Simulation summary

Formula & Space group & Case & Theory & Remark & Result & experiment \\
\hline
RbZnP & P63/mmc & - & DFT-PBEsol & doubtful & mean electronic relative permittivity 8.305; long-wavelength refractive index (mean over directions) 2.882 & - \\
monoclinic GaAl$_7$C$_2$O$_8$ & Cm & - & hybrid DFT (HSE06) & - & calculated band gap 5.02 eV & - \\
trigonal Al$_2$InBP$_4$ & P3m1 & - & HISS & - & calculated smallest direct gap 1.234 eV & - \\
PbGe4C & I-4m2 & at 3 GPa & SCAN & - & volume 20.7 Å³/atom & - \\
La10CuAu & I4/mmm & - & SevenNet-l3i5 (machine-learned potential) & doubtful: it relaxed to a cell whose proportions differ from the given one's by over 8% & energy of formation -0.18 eV/atom & - \\
trigonal AuGeBi & P3m1 & - & WC & without LO-TO splitting & top optical phonon 166 cm-1 & - \\
tetragonal Ge$_2$SiC & P$\bar{4}$m2 & P = 6 GPa & DFT (r2SCAN) & - & change in volume -4.617 % & - \\
monoclinic TiTa$_2$ZrSi$_2$ & Cm & - & DFT-PBEsol & - & volume 16.3 Å³/atom & - \\
hexagonal AlNaAsH & P6$_3$mc & - & DFT-PBEsol & - & energy of formation -0.41 eV/atom & - \\
tetragonal Ga$_5$CuHf & P4/mmm & - & DFT-PBEsol & - & energy of formation -0.23 eV/atom & - \\
cubic Zn$_2$AgHf & F$\bar{4}$3m & - & HSE12 & without LO-TO splitting & top optical phonon 173 cm-1 & - \\
CsRbLi2Hg2S4 & Cmm2 & - & PET-MAD-S 1.6 (machine-learned potential) & - & energy of formation -1.06 eV/atom & - \\
hexagonal Al$_6$ZrSc$_2$ & P6/mmm & - & DFT (LDA) & - & density of states within about 0.2 eV of the Fermi level 0.349 states/eV per atom & - \\
hexagonal GaV$_4$SiN$_2$ & P$\bar{6}$m2 & - & MS2 & - & calculated band gap 0.00 eV & - \\
orthorhombic AuLaSi & Pmma & - & PET-OMAD-S (machine-learned potential) & - & energy of formation -0.83 eV/atom & - \\
rhombohedral Al$_8$Nb$_3$Y & R3m & - & MACE-MPA-0 (machine-learned potential) & - & lowest optical phonon at the zone centre (negative if imaginary) 79.96 cm⁻¹ & - \\
Na2PdC2 & P-3m1 & -3.6% uniaxial strain along [0001], other dimensions held & PET-MAD-S 1.6+D3(BJ) (machine-learned potential) & - & energy relative to the unstrained cell 29.74 meV/atom; uniaxial stress, positive in tension -16.42 GPa & - \\
LaNi2Ge2 & I4/mmm & - & SCAN+rVV10 & - & calculated band gap 0.00 eV & band gap = 0 eV (a metal, no gap) \\
rhombohedral InCd$_2$NaBr$_6$ & R3 & - & hybrid DFT (HSE06) & - & bulk modulus 26 GPa & - \\
L12 Fe$_3$Ge & - & (001) plane strained biaxially by +1.6% & SevenNet-l3i5 (machine-learned potential) & - & lowest optical phonon at the zone centre (negative if imaginary) 111.4 cm⁻¹ & - \\
rhombohedral NiCN$_2$ & R$\bar{3}$m & under biaxial strain of -4.5% in the (0001) plane, other dimensions fixed & hybrid DFT (HSE06) & doubtful: two programs disagree under PBEsol & calculated band gap 2.89 eV & - \\
rhombohedral Zn$_2$HgMg$_2$Se$_5$ & R3m & uniaxial strain ∥ [11$\bar{2}$0]: +3%, transverse dimensions constant & DFT-PBEsol & - & calculated band gap 0.43 eV & - \\
Sr2Ag3In & Cm & - & DFT (r2SCAN) & - & phonon-limited resistivity at 300 K 44.7 μΩ cm & - \\
monoclinic Cd$_3$MgS$_2$Te$_2$ & Pm & - & hybrid DFT (HSE06) & - & calculated smallest direct gap 1.494 eV & - \\